First-principles data

PW91 gives the (110) surface of HfZrC2 (space group P4/mmm) (9.3 Å film) a vacuum work function of 4.05 eV.

DFT (LDA) gives the (0001) surface of MoAlSi (space group P3212) (6.6 Å film) a vacuum work function of 4.50 eV.

DFT (r2SCAN) predicts that the (001) facet of rock salt niobium carbide (9.0 Å film) has a vacuum work function of 3.52 eV. When NbC (Fm-3m) is measured, the work function is 3.8 eV.

DFT (r2SCAN) predicts that the (100) facet of epsilon-dititanium nitride (space group P4_2/mnm) (5.0 Å film) has a vacuum work function of 3.43 eV.

DFT-PBE predicts that a nanosheet of 1T-iridium ditelluride (1 layer) has a vacuum work function of 4.75 eV. Experiment gives IrTe2 (P-3m1) a work function of 5.3 eV (single crystal, (001) face, 298 K, photoemission secondary-electron edge).

DFT-PBEsol predicts that the (11-20) facet of trigonal CoCuGa3 (space group P3m1) (4.1 Å film) has a vacuum work function of 4.66 eV.

DFT-PBEsol gives the (100) facet of orthorhombic Au3Bi (space group Pmmn) (9.1 Å film) a vacuum work function of 4.72 eV.

DFT-PBE gives the (010) surface of Ag2PdO2 (space group Immm) (9.1 Å film) a vacuum work function of 5.09 eV.

DFT (r2SCAN) predicts that the (11-20) surface of MnCo (space group P-6m2) (6.1 Å film) (remark: doubtful) has a vacuum work function of 4.17 eV.

DFT (r2SCAN) predicts that the (010) surface of Cu2Al3 (space group C2/m) (13.1 Å film) has a vacuum work function of 4.17 eV.

DFT-PBEsol predicts that the (110) facet of cubic calcium hexaboride (space group Pm-3m) (14.7 Å film) has a vacuum work function of 5.09 eV. In experiments on CaB6 (Pm-3m), the work function is 2.86 eV (thermionic emitter).

PBE+D3(BJ) gives a nanosheet of tetragonal iron(II) sulfide (space group P4/nmm) (5 layers) (remark: doubtful) a vacuum work function of 4.82 eV.

rev-vdW-DF2 gives a nanosheet of rhombohedral BiGeSbSe4 (space group R3m) (1 layer) (remark: doubtful) a vacuum work function of 5.01 eV.

DFT-PBE gives the (110) surface of B2 RuAl (space group Pm-3m) (8.4 Å film) a vacuum work function of 4.66 eV.

vdW-DF-cx gives a sheet of TaWS4 (space group Cm) (2 layers) a vacuum work function of 5.82 eV.

LAK gives the (0001) facet of trigonal tellurium (15.9 Å film) a vacuum work function of 4.37 eV. When Te (A8, P3121) is measured, the work function is 4.76 eV (photoelectric).

DFT-PBE gives a nanosheet of orthorhombic hafnium pentatelluride (space group Cmcm) (2 layers) a vacuum work function of 4.48 eV.

rev-vdW-DF2 gives the (001) facet of FeSi-type GeRu (12.2 Å film) a vacuum work function of 4.85 eV.

DFT-PBEsol gives the (11-20) facet of trigonal Mn2P2Sr (space group P-3m1) (7.5 Å film) a vacuum work function of 3.34 eV.

r2SCAN+rVV10 gives the (001) facet of orthorhombic GaPd2 (space group Pnma) (11.7 Å film) a vacuum work function of 4.57 eV.

DFT-PBE predicts that the (001) facet of cubic Al12Nb (space group Im-3) (11.4 Å film) has a vacuum work function of 4.12 eV.

DFT-PBEsol predicts that the (11-20) facet of rhombohedral CoRh (space group R-3m) (7.8 Å film) has a vacuum work function of 4.49 eV.

rev-vdW-DF2 gives the (001) facet of orthorhombic dicalcium stannide (9.6 Å film) a vacuum work function of 3.23 eV.

DFT-PBEsol predicts that the (100) facet of orthorhombic CuMgO2 (space group Pmn2_1) (5.0 Å film) has a vacuum work function of 4.93 eV.